Computed values

With HSE06, we obtain for CsAu3P2H2 (P-3m1) a calculated electronic band gap of 2.34 eV. Calculations on Na<sub>2</sub>CdO<sub>2</sub> (C2/c, No. 15) with HSE06 yield a calculated electronic band gap of 2.35 eV. With r2SCAN, we obtain for silver zinc tin sulfide (I-4, No. 82) a calculated electronic band gap of 0.96 eV. With DD-r2SCANH with spin-orbit coupling, we obtain for RbBi<sub>2</sub>BrF<sub>6</sub> (C2/m, No. 12) a calculated electronic band gap of 5.42 eV. Calculations on Ba4Al3Si5 (P-6m2) with r2SCAN yield a calculated electronic band gap of 0.00 eV. With HSE06, we obtain for Cs<sub>2</sub>KSrF<sub>6</sub> (Fm-3m, No. 225) a calculated electronic band gap of 0.00 eV. With HSE06, we obtain for Zr3Te4I4 (P3m1) a calculated electronic band gap of 1.22 eV. Calculations on Zr<sub>10</sub>Sn<sub>6</sub>Sb (P-31m, No. 162) (spin-unpolarized) with r2SCAN yield a calculated electronic band gap of 0.00 eV. Calculations on EuYbGa<sub>4</sub> (P-6m2, No. 187) with r2SCAN yield a calculated electronic band gap of 0.00 eV. Calculations on antifluorite potassium telluride with DD-RSH-CAM with spin-orbit coupling yield a calculated electronic band gap of 3.95 eV. With r2SCAN, we obtain for CsRbO (Pnma, No. 62) a calculated electronic band gap of 2.69 eV. Calculations on BaYAlSe<sub>4</sub> (P2<sub>1</sub>, No. 4) with HSE06 yield a calculated electronic band gap of 2.49 eV. Calculations on HfTaTe<sub>4</sub> (P2/m, No. 10) with r2SCAN+rVV10 yield a calculated electronic band gap of 0.00 eV. With HSE06, we obtain for RbSbSe<sub>3</sub> (C2/m, No. 12) a calculated electronic band gap of 1.85 eV. With r2SCANh, we obtain for HgSi<sub>2</sub>O<sub>5</sub> (Cmm2, No. 35) a calculated electronic band gap of 3.97 eV. Calculations on SrCa<sub>2</sub>SnS<sub>4</sub> (R-3m, No. 166) with HSE06 yield a calculated electronic band gap of 2.38 eV. With r2SCAN+rVV10, we obtain for calcium oxide (Pm-3m, No. 221) a calculated electronic band gap of 3.25 eV. In experiments on CaO (NaCl type, Fm-3m), the band gap is 7.0 eV (approximate value). Calculations on MgZr<sub>2</sub>Ru (P4/mmm, No. 123) with PBEsol yield a calculated electronic band gap of 0.00 eV. With an optimally tuned hybrid with spin-orbit coupling, we obtain for magnesium iodide (Fd-3m, No. 227) a calculated electronic band gap of 5.03 eV. With r2SCAN+rVV10, we obtain for Pr<sub>5</sub>C<sub>2</sub>Cl<sub>9</sub> (P-1, No. 2) (remark: 4f levels left out) a calculated electronic band gap of 1.72 eV. With HSE06, we obtain for CsKBiAs (P2<sub>1</sub>2<sub>1</sub>2<sub>1</sub>, No. 19) a calculated electronic band gap of 0.78 eV. Calculations on lead hexaselenohypodiphosphate (R-3, No. 148) with HSE06 yield a calculated electronic band gap of 1.96 eV. Experimentally, Pb2P2Se6 (monoclinic, P21/c) has a band gap of 1.88 eV (indirect). Calculations on silver bismuth selenide (Fd-3m, No. 227) with HSE06 yield a calculated electronic band gap of 1.05 eV. Experiment gives AgBiSe2 (P-3m1) a band gap of 0.6 eV (at an unstated temperature). Calculations on CuBr (Pm-3m) with HSE06 yield a calculated electronic band gap of 1.15 eV. As measured, CuBr (γ, cubic, F-43m) has a band gap of 3.08 eV (direct, at low temperature). With HSE06, we obtain for lithium zinc vanadate (I-4, No. 82) a calculated electronic band gap of 4.84 eV. Calculations on Cs<sub>3</sub>PdPb<sub>5</sub>Te (P2<sub>1</sub>/m, No. 11) (spin-unpolarized) with r2SCAN+rVV10 yield a calculated electronic band gap of 0.00 eV. Calculations on Be3H4ClF (P1) with HSE06 yield a calculated electronic band gap of 6.63 eV. With HSE06, we obtain for Ag<sub>2</sub>AlBS<sub>4</sub> (P222<sub>1</sub>, No. 17) a calculated electronic band gap of 3.11 eV. With r2SCAN+rVV10, we obtain for vanadium(III) oxyfluoride (P2<sub>1</sub>3, No. 198) a calculated electronic band gap of 0.00 eV. With HSE06, we obtain for potassium tetraselenotungstate (Fd-3m, No. 227) a calculated electronic band gap of 3.07 eV. Calculations on Rb<sub>2</sub>PdSb<sub>2</sub> (Cmcm, No. 63) with HSE06 with spin-orbit coupling yield a calculated electronic band gap of 1.25 eV. With HSE06, we obtain for rubidium hexafluorogermanate (P6<sub>3</sub>mc, No. 186) a calculated electronic band gap of 8.73 eV.